Crystal & Symmetry & System & Method & Remark & Result & expt. \\
\hline
vacancy-ordered double perovskite Cs$_{2}$SnCl$_{6}$ & - & (110) surface, film 3.7 angstroms in thickness & PBEsol+D3(BJ) & doubtful: it includes the strain energy of another functional's geometry & surface formation energy 0.27 J/m² & - \\
intermetallic MgYAg & P31m & - & r²SCAN+D3(BJ)-ATM & - & DOS within ~0.4 eV of E$_{F}$ 0.798 states/eV per atom & - \\
lithium gallium oxide LiGaO$_{2}$ & P4$_{1}$2$_{1}$2 & (001) surface, film 9.6 angstroms in thickness & HSE06@PBE & - & calculated band gap 4.38 eV & bulk LiGaO2 (Pna21): band gap = 5.2 eV \\
Nb$_{6}$Si$_{2}$CN$_{3}$ & Amm2 & - & PBE & - & DOS within ~0.4 eV of E$_{F}$ 0.496 states/eV per atom & - \\
lanthanum niobium oxide LaNbO$_{4}$ & I4$_{1}$/a & (001) surface, film 8.8 angstroms in thickness & TPSS & - & electron affinity (EA) 2.93 eV & - \\
cubic BAs & F-43m & - & PBE & - & m$_{e}$* 0.30 m₀ & - \\
cadmium antimonide CdSb & Pbca & (001) surface, film 8.5 angstroms in thickness & HSE06 & - & electron affinity (EA) 3.59 eV & - \\
lanthanum cobalt germanide LaCo$_{2}$Ge & R-3m & - & LDA & - & cell parameter a 4.042 Å; cell parameter along the c axis 14.29 Å & - \\
intermetallic IrRh$_{5}$ & - & slab model of the (100) surface, film thickness ~13 Å, {111}-oriented with respect to the parent cubic axes, Cu in place of the outermost Rh & PBEsol & doubtful & DOS within ~0.2 eV of E$_{F}$ 1.193 states/eV per atom & - \\
anti-CdCl2-type Cs$_{2}$O & - & F$_{O}$, doped with 25% fluorine and biaxially strained by +2% in the (0001) plane & r2SCAN & - & total spin moment per cell 0.969 μ_B; largest local magnetic moment (spin contribution) 0.010 μ_B & - \\
barium aluminum silicide Ba$_{3}$Al$_{2}$Si$_{2}$ & Immm & - & PBEsol & - & mean atomic volume 30.4 Å³/atom & volume = 29.86 Å³/atom (diffraction) \\
intermetallic Cd$_{3}$Pr & Fm-3m & - & MACE-MPA-0 (machine-learned potential) & not the ground state & bulk modulus B$_{0}$ 50 GPa & - \\
In4TeSe2S & P3m1 & Bi substituting for Te, 1 in 4 & PBE+D3(BJ) & - & ΔE$_{sub}$ 1.14 eV & - \\
rock-salt PbSe & Fm-3m & neutral Pb vacancy, 32-atom cell, Se-rich & rev-vdW-DF2 & doubtful & formation enthalpy 1.42 eV & - \\
ordered W$_{0.5}$Mo$_{0.5}$Al$_{5}$ & P312 & - & PW91 & - & DOS within ~0.4 eV of E$_{F}$ 0.193 states/eV per atom & - \\
ordered In$_{0.5}$Ga$_{0.5}$Sb & Cm & - & r2SCAN & - & mean atomic volume 32.0 Å³/atom & - \\
Hf$_{2}$Zr$_{2}$NbC$_{3}$N$_{2}$ & Imm2 & - & r2SCAN & - & crystallographic density D$_{x}$ 9.577 g/cm3; nearest-neighbor distance averaged over all atoms 2.276 Å; cell parameter a 3.257 Å; lattice parameter b 4.570 Å; cell parameter along the c axis 16.23 Å; average distance between Hf and its 6 nearest neighbours 2.295 Å & - \\
HgZn2SeTe2 & Imm2 & - & Stillinger-Weber (force field) & - & bulk modulus B$_{0}$ 54 GPa & - \\
ordered Zr$_{0.25}$Ti$_{0.75}$Si & Pm & Mg$_{Ti}$ (site 2 of 3), substituted fraction x = 1/12 & r2SCAN & - & ΔE$_{sub}$ 2.37 eV & - \\
lead zirconium titanium oxide Pb$_{2}$ZrTiO$_{6}$ & Pmm2 & - & r2SCAN & - & calculated widest band gap in the vicinity of the Fermi level 2.734 eV; calculated energy gap between occupied and unoccupied states 2.734 eV & - \\
B1 RbCl & - & (001) surface, film 13.1 angstroms in thickness & PBEsol & - & ionisation energy 6.05 eV & - \\
InBP$_{2}$ & R3m & (11-20) surface, film 5.5 angstroms in thickness & PBEsol & doubtful: it includes the strain energy of another functional's geometry & surface formation energy 0.22 J/m² & - \\
molybdenum iron boride MoFe$_{2}$B$_{4}$ & - & slab model of the (001) surface, thickness ~12 Å, Co replacing the outermost Fe atoms & PBEsol & - & net spin moment 0.04 μB/atom & - \\
hafnium tantalum niobium carbide HfTaNbC$_{3}$ & P3m1 & neutral V$_{Hf}$, vs. pure elements, 24 atoms/cell & r²SCAN+rVV10 & doubtful: it includes the strain energy of another functional's geometry & formation enthalpy 6.72 eV & - \\
intermetallic Ti$_{4}$Nb$_{3}$Al$_{9}$ & P4/mmm & - & PBEsol & - & DOS within ~0.4 eV of E$_{F}$ 0.641 states/eV per atom & - \\
θ-Al$_{2}$O$_{3}$ & C2/m & (001) surface, film 5.5 angstroms in thickness & MACE-MPA-0 (machine-learned potential) & - & surface formation energy 0.88 J/m² & Al2O3 (phase not stated): mean surface energy = 0.905 J/m² (face) \\
LaTaO4 & Cmc21 & (010) surface, 14.7 Å film & PBEsol & - & surface formation energy 0.76 J/m² & - \\
AgScS2 & R3m & neutral Sc vacancy, 28-atom cell & PBE & doubtful & total spin moment per cell 0.454 μ_B; largest local magnetic moment (spin contribution) 0.030 μ_B & - \\
MgZnSiGeO$_{6}$ & R3 & - & rigid-ion Morse (force field) & - & G$_{VRH}$ 86.41 GPa; E$_{VRH}$ 225.5 GPa; elastic stiffness constant C$_{11}$ 382.7 GPa; elastic stiffness constant C$_{12}$ 160.5 GPa; elastic stiffness constant C$_{13}$ 84.66 GPa; elastic stiffness constant C$_{33}$ 328.9 GPa & - \\
HgGeBr$_{6}$ & - & isolated sheet & LDA & - & ionisation energy 7.00 eV & - \\
L12 Ni$_{3}$Fe & Pm-3m & - & PBE & - & enthalpy of formation -0.09 eV atom⁻¹ & - \\
HPbOBr & Pnma & - & r2SCAN & - & cell parameter a 7.433 Å; lattice parameter b 4.104 Å; cell parameter along the c axis 10.08 Å; crystallographic density D$_{x}$ 6.569 g/cm3; nearest-neighbor distance averaged over all atoms 1.786 Å; minimum distance between any two atoms 0.970 Å & a = 7.384, b = 4.089, c = 10.01 Å (Guinier powder X-ray diffraction, on the paper's own axes), density = 6.721 g/cm³ (rhombic (laurionite-type, bromolaurionite), single crystal, 292 K, printed as specific gravity) \\